{"formula": "C1 Hf2 N1", "sg": "C2/m, no. 12", "xc": "PET-OMat-S (machine-learned potential)", "mean atomic volume [A^3/atom]": 12}
{"formula": "TaSTe", "sg": "R3m", "xc": "r²SCAN+D3(BJ)", "mean atomic volume [A^3/atom]": 23}
{"formula": "cinnabar-type HgSe", "sg": "P3121", "xc": "PET-MAD-S 1.6 (machine-learned potential)", "mean atomic volume [A^3/atom]": 28, "experiment": "HgSe (F-43m): volume 27.98 Å³/atom (diffraction)"}
{"formula": "ordered CdS0.5Se0.5", "sg": "P3m1, no. 156", "xc": "PET-MAD-S 1.6 (machine-learned potential)", "mean atomic volume [A^3/atom]": 27}
{"formula": "S1 Se1 Ti1", "sg": "P3m1, no. 156", "xc": "PBE+D3(BJ)", "mean atomic volume [A^3/atom]": 19}
{"formula": "Bi4 Ge1 Sn1 Te8", "sg": "Cm, no. 8", "xc": "SevenNet-l3i5+D3(BJ) (machine-learned potential)", "mean atomic volume [A^3/atom]": 32}
{"formula": "Al2In2BP5", "sg": "Cm", "xc": "GFN1-xTB (tight binding)", "mean atomic volume [A^3/atom]": 21}
{"formula": "Al1 Ga1 O3", "sg": "R3c, no. 161", "xc": "PBEsol", "mean atomic volume [A^3/atom]": 9}
{"formula": "Ge2 Ir1 Pt1", "sg": "Pmn21, no. 31", "xc": "MACE-MPA-0 (machine-learned potential)", "mean atomic volume [A^3/atom]": 16}
{"formula": "Ge1 Hf1 O8 Ti1 Zr1", "sg": "I-4, no. 82", "xc": "MACE-MPA-0 (machine-learned potential)", "mean atomic volume [A^3/atom]": 11}
{"formula": "ordered Ga0.25In0.75As", "sg": "Pmm2, no. 25", "xc": "PBEsol", "mean atomic volume [A^3/atom]": 27}
{"formula": "Hf2 O8 Sn1 Zr1", "sg": "I-42m, no. 121", "xc": "PBE", "mean atomic volume [A^3/atom]": 12}
{"formula": "rock-salt ZnSe", "xc": "PBEsol", "mean atomic volume [A^3/atom]": 18, "experiment": "ZnSe (F-43m): volume 22.76 Å³/atom (diffraction)"}
{"formula": "FeW3Co2Ni2", "sg": "Cmm2", "xc": "MACE-MPA-0 (machine-learned potential)", "mean atomic volume [A^3/atom]": 13}
{"formula": "Ge6 Si5 Sn1", "sg": "Cm, no. 8", "xc": "PET-OMat-S (machine-learned potential)", "mean atomic volume [A^3/atom]": 23}
{"formula": "Ge1 Mg1 O3", "sg": "C2/m, no. 12", "xc": "MACE-MPA-0 (machine-learned potential)", "mean atomic volume [A^3/atom]": 10, "experiment": "Ge1 Mg1 O3 (C2/c): volume 10.88 Å³/atom (293 K, diffraction)"}
{"formula": "O4 Ti1 W1", "sg": "P-421m, no. 113", "xc": "r2SCAN", "mean atomic volume [A^3/atom]": 11}
{"formula": "Ge3 S1 Se1 Te1", "sg": "P3m1, no. 156", "xc": "MACE-MPA-0 (machine-learned potential)", "mean atomic volume [A^3/atom]": 24}
{"formula": "B3 MgO", "xc": "PBE+D3", "mean atomic volume [A^3/atom]": 12, "experiment": "MgO (Fm-3m): volume 9.28 Å³/atom (77 K, diffraction)"}
{"formula": "2H-SnS2", "sg": "P-3m1, no. 164", "xc": "SevenNet-0+D3(BJ) (machine-learned potential)", "mean atomic volume [A^3/atom]": 23}
{"formula": "Ge1 Pd1 Pt1 Si1", "sg": "Pmn21, no. 31", "xc": "MACE-MPA-0 (machine-learned potential)", "mean atomic volume [A^3/atom]": 16}
{"formula": "Ca2 Hf1 O6 Sn1", "sg": "P4mm, no. 99", "xc": "PBEsol", "mean atomic volume [A^3/atom]": 13}
{"formula": "Ge2 Ir3 Ni1 Si2", "sg": "Fmm2, no. 42", "xc": "r2SCAN", "mean atomic volume [A^3/atom]": 14}
{"formula": "Al3 Eu1 Pt1", "sg": "Fmm2, no. 42", "xc": "MACE-MPA-0 (machine-learned potential)", "mean atomic volume [A^3/atom]": 20}